We ran HSE06 on K₄CaSnSe₂Te₂ (Pm, no. 6) (using the K₄SnPbSe₂Te₂ cell parameters) and found that its computed energy band gap is 1.83 eV.
We ran PBEsol on iron pernitride (Pnnm, no. 58) (using the RuN₂ cell parameters) (remark: without LO-TO splitting) and found that its maximum zone-center phonon frequency (no LO-TO splitting) is 1039 cm-1.
When BaTeSe₂ (P4mm, no. 99) is calculated with PBEsol, the volume is 30.3 Å³/atom.
When Ru (Pm-3n) is calculated with HSE06 (remark: without LO-TO splitting), the maximum zone-center phonon frequency (no LO-TO splitting) is 311 cm-1.
When Ta2MoAlN2 (P4/nmm) is calculated with PBEsol, the ρ(300 K) is 22.3 μΩ cm.
When Mg₂Hg₄Se₅S (Cm, no. 8) is calculated with PBEsol (remark: without LO-TO splitting), the maximum zone-center phonon frequency (no LO-TO splitting) is 336 cm-1.
When TaAgGa₂ (P4/mmm, no. 123) is calculated with OFR2, the formation enthalpy is -0.04 eV per atom.
We ran r²SCAN on AgCuF₆ (R3̄, no. 148) (+2.4% biaxial strain parallel to (112̄0), zero out-of-plane strain) (remark: doubtful: two programs disagree under PBEsol) and found that its energy relative to the unstrained structure is 4.635 meV atom⁻¹.
When InAl₃Sb₄ (P3m1, no. 156) is calculated with PBEsol+D3(BJ), the computed energy band gap is 0.57 eV.
When WNi4Al3 (I4/mmm) is calculated with HSE06 (remark: without LO-TO splitting), the maximum zone-center phonon frequency (no LO-TO splitting) is 375 cm-1.
We ran mBEEF on BiMoN₃ (Cmcm, no. 63) and found that its computed minimum direct energy gap is 1.194 eV.
We ran r²SCAN on Mg₃ZnSeTe₃ (R3m, no. 160) and found that its volume is 30.5 Å³/atom.
We ran PBEsol on Hf₈AlPb₃ (P422, no. 89) and found that its computed energy band gap is 0.00 eV.
We ran r²SCAN on WMoVCrC₂ (P4mm, no. 99) and found that its ρ is 10.20 g/cm^3, its average nearest-neighbor distance is 2.065 Å, its unit-cell edge length a is 3.016 Å, its lattice constant c is 7.280 Å and its ⟨d⟩ from the W site to its 5 NNs is 2.163 Å.
We ran LDA on ZrPt₆Al (P4/mmm, no. 123) and found that its electronic density of states near the Fermi level (within about 0.2 eV) is 0.512 states/eV per atom.
We ran r2SCAN+rVV10 on SnSO (P21212) and found that its electronic density of states near the Fermi level (within about 0.4 eV) is 0.064 states/eV per atom.
When calcium monoaluminate (P2₁/m, no. 11) (-1.2% [100] uniaxial strain) is calculated with r²SCAN (remark: without LO-TO splitting), the maximum zone-center phonon frequency (no LO-TO splitting) is 752 cm-1.
We ran GW (G0W0 from r2SCAN) on Sr2SbSnP (P21/m) (on the lattice of Sr2SbSnAs) and found that its computed energy band gap is 0.96 eV.
When ZrHfNbN₃ (P3m1, no. 156) (-0.75% biaxial strain parallel to (0001)) is calculated with PBEsol, the volume is 11.1 Å³/atom.
When wolframite-type nickel tungsten oxide (+3% biaxial strain parallel to (100)) is calculated with SevenNet-l3i5 (machine-learned potential) (remark: not the ground state; without LO-TO splitting), the maximum zone-center phonon frequency (no LO-TO splitting) is 838 cm-1. In the lab, unstrained NiWO4 (monoclinic wolframite, P2/c) shows a highest zone-centre phonon of 892 cm⁻¹ (single crystal, 300 K, polarized Raman scattering).
When Ta2AsP (Imm2) is calculated with PBEsol, the formation enthalpy is -0.81 eV per atom.
When Sn3Se4Te2 (P-3m1) (on the lattice of Pt3Se4Te2) is calculated with r2SCAN+rVV10, the frequency of the lowest Γ-point optical mode (negative values denote imaginary frequencies) is 41.80 cm-1.
We ran r²SCAN on BeMgCd₂Te₄ (P4̄2m, no. 111) (+0.8% biaxial strain parallel to (001)) and found that its volume is 31.5 Å³/atom.
When AlPdGa (P6̄m2, no. 187) is calculated with PBEsol (remark: without LO-TO splitting), the maximum zone-center phonon frequency (no LO-TO splitting) is 229 cm-1.
When Ba₂Sr₂Mg₄Si₃Ge (I4mm, no. 107) is calculated with PBEsol, the electronic density of states near the Fermi level (within about 0.4 eV) is 0.160 states/eV per atom, the GH is 28.33 GPa, the E_VRH is 68.92 GPa, the largest normal-mode wavenumber at the simulation cell's Brillouin-zone center is 286.8 cm-1, the ΔH_mix relative to BaSrMg₂Si₂ (P4mm) and BaSrMg₂Ge₂ (P4mm) is -0.433 meV atom⁻¹ and the νH is 0.216.
When ScPdSi (P6₃/mmc, no. 194) (using the LaPdSi cell parameters) is calculated with HISS, the electronic density of states near the Fermi level (within about 0.2 eV) is 0.473 states/eV per atom.
We ran rMS-RPBEl on LuNi₄Sn (F4̄3m, no. 216) and found that its formation enthalpy is -0.41 eV per atom.
We ran r²SCAN on TaTiSi (I4/mmm, no. 139) and found that its volume is 15.5 Å³/atom.
We ran HSE06 on CsCl-type PdIn ([111] axis strained by +2.25%, remaining dimensions unchanged) (remark: without LO-TO splitting) and found that its maximum zone-center phonon frequency (no LO-TO splitting) is 136 cm-1.
When MnSn₄ (Im3̄m, no. 229) is calculated with HSE06, the computed energy band gap is 0.00 eV.
When CrB-type tantalum monoboride is calculated with rSCAN, the electronic density of states near the Fermi level (within about 0.2 eV) is 0.203 states/eV per atom and the avg. Fermi velocity vF is 6.690 10⁵ m/s.
We ran r²SCAN on Ta₃Pd₂ (I4/mmm, no. 139) and found that its ρ is 15.04 g/cm^3, its average nearest-neighbor distance is 2.743 Å, its unit-cell edge length a is 3.277 Å, its lattice constant c is 15.54 Å and its average distance from the Ta site to the atoms in its nearest-neighbour shell is 2.931 Å.